HSE run on AuInTe2, two-dimensional crystal finished: theoretical electronic band gap = 0.0 eV
PBE+D3(BJ) run on Bi2O2Se (I4/mmm), uniaxial strain ∥ [001]: -4.5% finished: volume = 18 Å³/atom; vs experiment: unstrained Bi2O2Se (I4/mmm): volume = 18.49 Å³/atom (diffraction)
GGA-PBEsol run on Ge3Si (P-4m2), +3% shear strain between [100] and [001] (remark: without LO-TO splitting) finished: ω_max(Γ) = 391 cm-1
GGA-PBE run on Na2MnZnSb2 (P-4m2), biaxially strained by +3% in the (001) plane finished: cell length a = 4.550 Å, unit cell dimension c = 7.375 Å, crystallographic density D_x = 4.457 g/cm3, average nearest-neighbor distance = 2.942 Å, d_min(Sb–first shell) = 2.791 Å, distance from antimony to the furthest atom in its first coordination sphere = 2.791 Å
r²SCAN run on antifluorite Mg2Pb, at 3 GPa finished: cell length a = 6.682 Å, crystallographic density D_x = 5.695 g/cm3, average nearest-neighbor distance = 2.893 Å, d_min(Pb–first shell) = 2.893 Å, distance from lead to the furthest atom in its first coordination sphere = 2.893 Å, volumetric strain = -5.975 %; vs experiment: Mg2Pb (Fm-3m) at ambient pressure: a = 6.836 Å (300 K); Mg2Pb (antifluorite, Fm-3m) at ambient pressure: density = 5.1 g/cm³
SevenNet-0 (machine-learned potential) run on Pt3Cu5 (P2/m) (remark: without LO-TO splitting) finished: ω_max(Γ) = 236 cm-1
r²SCAN run on Cd3MgS3Se (P3m1) (remark: doubtful: it includes the strain energy of another functional's geometry) finished: enthalpy of formation = -1.0 eV per atom
LDA run on WMoO6 (P4cc), biaxially strained by -0.5% in the (001) plane (remark: doubtful) finished: harmonic mean of the directional hole effective masses = 1.791 m_0
vdW-DF-C09 run on Ga2CuIn (P4/mmm) finished: average DOS within approximately ±0.2 eV of the Fermi level = 0.408 states/eV per atom, average electron speed at the Fermi level = 12.39 10⁵ m/s
PET-OMat-S (machine-learned potential) run on HfZr3N4 (P-6m2) (remark: without LO-TO splitting) finished: ω_max(Γ) = 623 cm-1
GGA-PBE run on Er2Co3Si5 (Ibam) finished: volume = 15 Å³/atom
GFN1-xTB (tight binding) run on Ga4SbP3As2 (Cm), -2% biaxial strain in the (001) plane finished: volume = 23 Å³/atom
r²SCAN run on Ti2HfO5 (Cm), biaxially strained by -2.4% in the (001) plane finished: average DOS within approximately ±0.4 eV of the Fermi level = 0.288 states/eV per atom, total energy per atom referenced to zero strain = 16.39 meV per atom, mean in-plane stress σ_∥ (positive = tensile) = -9.647 GPa
BLYP run on rock-salt ZrN (Fm-3m) finished: volume = 13 Å³/atom; vs experiment: volume = 11.99 Å³/atom (diffraction)
GGA-PBE run on InGaNSb (Pmm2) finished: average electron speed at the Fermi level = 7.210 10⁵ m/s
LDA run on hexagonal GaP finished: volume = 20 Å³/atom; vs experiment: GaP (F-43m): volume = 20.24 Å³/atom (diffraction)
GGA-PBE run on cubic antiperovskite MgCNi3, at 3 GPa finished: volume = 11 Å³/atom
GGA-PBE run on C, two-dimensional crystal finished: cell length a = 2.468 Å, average nearest-neighbor distance = 1.425 Å, geometric thickness (center to center of the outermost atoms) = 0.000 Å
GLLB-SC run on Bi4S3Te3, two-dimensional crystal finished: CBM effective mass = 0.17 m_0
GGA-PBE run on SrCd2As2 (P-3m1), on the lattice of SrCd2Sb2 finished: average nearest-neighbor distance = 3.005 Å, average of the 7 shortest interatomic distances from the As site = 3.137 Å
GGA-PBE run on CaCO3 (Pnma) (remark: doubtful) finished: harmonic mean of the directional hole effective masses = 2.870 m_0
AM05 run on ZrZn3 (Pm-3m) finished: enthalpy of formation = -0.3 eV per atom
GGA-PBE run on Pt3Zn3AlSn (Amm2), at 3 GPa finished: cell length a = 4.197 Å, unit cell dimension b = 7.264 Å, unit cell dimension c = 8.207 Å, crystallographic density D_x = 12.30 g/cm3, average nearest-neighbor distance = 2.609 Å, d_min(Pt–first shell) = 2.537 Å
GGA-PBE run on WTiSi2 (Imm2), uniaxial strain ∥ [001]: -1% finished: average DOS within approximately ±0.2 eV of the Fermi level = 0.354 states/eV per atom, average electron speed at the Fermi level = 5.413 10⁵ m/s
PET-OMat-S (machine-learned potential) run on YSc4N5 (I4/m) finished: volume = 12 Å³/atom
GGA-PBEsol run on InGaAsSb (R3m), uniaxial strain ∥ [11-20]: +1.5% finished: volume = 29 Å³/atom
PET-OMat-S (machine-learned potential) run on Cu2HfVO4 (P4/mmm) finished: volume = 11 Å³/atom
PBE0 run on KMnH3 (Pm-3m) finished: highest spin magnetic moment among all atomic sites = 4.348 μ_B
GGA-PBEsol run on Cr3Hf3C4 (P-3m1), at 5 GPa finished: cell length a = 3.104 Å, unit cell dimension c = 14.40 Å, crystallographic density D_x = 10.22 g/cm3, average nearest-neighbor distance = 2.084 Å, average distance from the Hf site to the atoms in its nearest-neighbour shell = 2.215 Å
GGA-PBE run on Ti2Nb3VN6 (Cm) finished: magnetization M = 0.0 μB/atom
MACE-MPA-0 (machine-learned potential) run on MoCu (P4/mmm) finished: bulk modulus B = 232 GPa
RPBE run on SiSn (C2/c) finished: volume = 28 Å³/atom